DFT results

Within PBE, Cs2Zn2Cl3Br3 [#187] (biaxially strained by +2.4% in the (10-10) plane) is found to have a hole mass (harmonic mean over directions) of 1.051 m_e, an energy relative to the unstrained cell of 3.165 meV/atom and a mean in-plane stress, positive in tension of 0.724 GPa.

TaVCN [#156] (biaxially strained by +1.5% in the (10-10) plane) was studied in PET-OMat-S (machine-learned potential), where its volume equals 10 Å³/atom.

SnO2 [P6222] was studied in PBEsol, where its volume equals 23 Å³/atom. Experimentally, SnO2 (P42/mnm) has a volume of 11.92 Å³/atom (diffraction).

H3Cu2O3Br [#166] (at the lattice parameters of H3Cu2O3Cl) was studied in PBEsol, where its density of states within about 0.4 eV of the Fermi level equals 0.431 states/eV per atom.

Within PBE0@PBE, SnSi3O8 [#115] is found to have a calculated smallest direct gap of 6.336 eV.

Within r2SCAN, Pd7Ge2Si2 [#156] is found to have a volume of 16 Å³/atom.

Within PBE, a freestanding sheet of Hf2SnS5Se is found to have a calculated band gap of 0.8 eV.

Within MACE-MPA-0 (machine-learned potential), AlB5N6 [Cm] (+2.4% biaxial strain in the (001) plane, other dimensions held) is found to have an energy relative to the unstrained cell of 18.90 meV/atom and a mean in-plane stress, positive in tension of 17.93 GPa.

Zr6NbN7 [#166] (biaxially strained by -1% in the (0001) plane) was studied in PBEsol, where its density of states within about 0.4 eV of the Fermi level equals 0.329 states/eV per atom, its energy relative to the unstrained cell equals 3.286 meV/atom and its mean in-plane stress, positive in tension equals -4.648 GPa.

GeSi5N8 [Pm] (-0.75% biaxial strain in the (100) plane) was studied in LDA, where its longest distance from Ge to its first shell of neighbours equals 1.822 Å and its strain normal to the (100) plane equals 0.590 %.

Ta2VMoC2 [#156] was studied in r2SCAN, where its lattice constant a equals 3.055 Å, its lattice constant c equals 9.485 Å, its density equals 11.54 g/cm³ and its mean distance to the nearest neighbour equals 2.126 Å.

Within SevenNet-l3i5 (machine-learned potential), HfCoSi [#216] is found to have a lowest optical phonon at the zone centre (negative if imaginary) of 200.3 cm⁻¹.

cubic CsSnBr3 [#221] (biaxially strained by -0.5% in the (110) plane) was studied in GLLB-SC, where its calculated smallest direct gap equals 1.080 eV.

Within EAM (force field), Pt2CuAl [P4/mmm] (remark: doubtful: it relaxed to a cell whose proportions differ from the given one's by over 8%) is found to have a volume of 14 Å³/atom.

FePtNi [#44] was studied in PBEsol, where its formation energy equals -0.1 eV/atom.

Within r2SCAN+rVV10, Hf2PtS2Se4 [P3m1] is found to have a calculated band gap of 0.5 eV.